{"formula": "LaBe2Al", "sg": "#160", "xc": "linear response in PBEsol", "electron-phonon coupling λ": 0.40}
{"formula": "NdRh3B", "sg": "Pm-3m", "xc": "DFT (r2SCAN)", "volume [Å³/atom]": 15.1, "lab value": "volume 14.92 Å³/atom (diffraction)"}